GaAl2As3 [Cmcm, no. 63] was studied in r²SCAN+rVV10, where its calculated energy gap equals 0.00 eV.
Within SevenNet-0 (machine-learned potential), lithium cuprate [C2/c, no. 15] is found to have a volume per atom of 10.7 A^3/atom. Experiment gives Li2CuO2 (Immm) a volume of 9.85 Å³/atom (diffraction).
Within MACE-MPA-0 (machine-learned potential), CdZnO2 [P3m1, no. 156] is found to have a C44 of 20.05 GPa, a ν (Hill average) of 0.385, a polycrystalline longitudinal sound velocity of 4.861 km s⁻¹, a polycrystalline shear wave velocity of 2.105 km s⁻¹ and a ΘD (elastic) of 289.7 K.
In4AlAs5 [Cm, no. 8] (-1.5% uniaxial strain along [010]) was studied in vdW-DF-cx (remark: doubtful: the gap is so narrow that the bands may be crossed or inverted), where its calculated smallest direct gap equals 0.080 eV.